[revPBE] monoclinic Ag₇InO₄ [C2/m] (remark: doubtful: it includes the strain energy of another functional's geometry): formation energy from the elements = -0.14 eV atom⁻¹
[DFT (PBEsol)] rhombohedral BiTe₃ [R3m]: formation energy from the elements = 0.03 eV atom⁻¹
[DFT (PBEsol)] tetragonal NbBiSr₂O₆ [P4/mmm] (remark: doubtful: it includes the strain energy of another functional's geometry): formation energy from the elements = -2.35 eV atom⁻¹
[PBE+D3(BJ)] YAlO3 [R3m]: formation energy from the elements = -2.71 eV atom⁻¹ [expt.: YAlO3 (perovskite, Pnma): formation enthalpy -1813.4 kJ/mol, or -3.7589 eV/atom (298 K)]
[optB88-vdW] tetragonal MgSn₅O₆ [P4mm] (remark: doubtful: it includes the strain energy of another functional's geometry): formation energy from the elements = -1.68 eV atom⁻¹
[DFT (PBEsol)] GeBi4Te7 [P-3m1] (remark: doubtful: it includes the strain energy of another functional's geometry): formation energy from the elements = -0.19 eV atom⁻¹ [expt.: formation enthalpy -231.7 kJ/mol (298 K, EMF)]
[DFT (PBE)] orthorhombic Mn₅Tm₁₂Sb [Immm]: formation energy from the elements = -0.08 eV atom⁻¹
[rev-vdW-DF2] rhombohedral GaInN₂ [R3̄m]: formation energy from the elements = 0.07 eV atom⁻¹
[optB88-vdW] CdHgZn2S4 [P3m1]: formation energy from the elements = -0.76 eV atom⁻¹
[PET-OMAD-S (machine-learned potential)] monoclinic Al₆TaW [C2/m]: formation energy from the elements = -0.22 eV atom⁻¹
[DFT (PBEsol)] CsCl-type ZrNi: formation energy from the elements = -0.35 eV atom⁻¹ [expt.: ZrNi (Cmcm): formation enthalpy -101 kJ/mol (give or take 0.016, by direct synthesis calorimetry)]
[DFT (PBE)] orthorhombic W₃O₅Se₄ [Amm2] (remark: doubtful: it includes the strain energy of another functional's geometry): formation energy from the elements = -1.06 eV atom⁻¹
[PBE+rVV10L] HfSSe [P3m1] (remark: doubtful: it includes the strain energy of another functional's geometry): formation energy from the elements = -1.48 eV atom⁻¹
[DFT-LDA] tetragonal Ta₃Ga₂ [P4/mbm]: formation energy from the elements = -0.34 eV atom⁻¹
[PET-OMat-S (machine-learned potential)] rhombohedral Sn₂Cu₃Co₃ [R3̄m]: formation energy from the elements = 0.10 eV atom⁻¹
[DFT (PBE)] orthorhombic Co₅Tm₉Si₈ [Immm]: formation energy from the elements = -0.73 eV atom⁻¹
[r2SCAN+D3(BJ)] orthorhombic cuprous aluminum tetrabromide [Cmmm] (remark: doubtful: it includes the strain energy of another functional's geometry): formation energy from the elements = -1.03 eV atom⁻¹
[vdW-DF] Hf2VSe6 [P-3m1] (remark: doubtful): formation energy from the elements = -1.13 eV atom⁻¹
[r2SCAN meta-GGA] cubic TlAgHfMg [F4̄3m]: formation energy from the elements = 0.04 eV atom⁻¹
[DFT (PBEsol)] monoclinic RuHfSr₂O₆ [C2/m]: formation energy from the elements = -2.71 eV atom⁻¹
[PW91] cubic BST 50/50 [Fm3̄m]: formation energy from the elements = -3.40 eV atom⁻¹
[PBE+D3(BJ)] NaLiSe2 [P3m1], P3m1 order with 25% unlike pairs (remark: doubtful: it includes the strain energy of another functional's geometry): formation energy from the elements = -0.86 eV atom⁻¹
[DFT (PBE)] orthorhombic ZnHg₂Te₃ [Imm2]: formation energy from the elements = -0.25 eV atom⁻¹
[SevenNet-0+D3(BJ) (machine-learned potential)] monoclinic NbTaN₂ [Pc]: formation energy from the elements = -1.11 eV atom⁻¹